Cu<sub>2</sub>GaAlTe<sub>4</sub> (space group I-4) by r²SCAN+rVV10 -> net magnetic moment 0.0 μB/atom
LiSr<sub>4</sub>BiTe<sub>3</sub> (space group P4/nmm), (111) facet by r²SCAN+rVV10 -> surface energy 0.5 J/m2
SrCa<sub>3</sub>Lu<sub>8</sub>O<sub>16</sub> (space group Pmn2<sub>1</sub>), site: Ca1 by a calculation of Ce³⁺'s light (r²SCAN+U ΔSCF and a learned potential's force constants) -> width of each of Ce³⁺'s two emission bands at 300 K 227 meV
ScInAl<sub>2</sub>O<sub>6</sub> (space group P2/m) by r²SCAN -> formation energy -3.1 eV/atom